Simulation summary

- LiAsO3 in C2/c: HSE06 hybrid DFT mean atomic volume 12.5 Å³/atom; vs measured: volume = 11.80 Å³/atom (diffraction)
- ThPt2Cu in R-3m: r2SCAN meta-GGA mean atomic volume 18.1 Å³/atom
- FeOI in Pmmn: r2SCAN+rVV10 mean atomic volume 20.4 Å³/atom
- CeTe in Cmcm: DFT (PBE) mean atomic volume 31.2 Å³/atom; vs measured: CeTe (Fm-3m): volume = 31.95 Å³/atom (diffraction)
- RbAg2LuF6 in R3: PBE0 mean atomic volume 17.8 Å³/atom
- ScPS4 in P-1: r2SCAN+rVV10 mean atomic volume 22.0 Å³/atom
- FeBe4Ga in F-43m: r2SCAN meta-GGA mean atomic volume 9.1 Å³/atom
- Bi2O2(SeO3) in Aem2: r2SCAN meta-GGA mean atomic volume 15.2 Å³/atom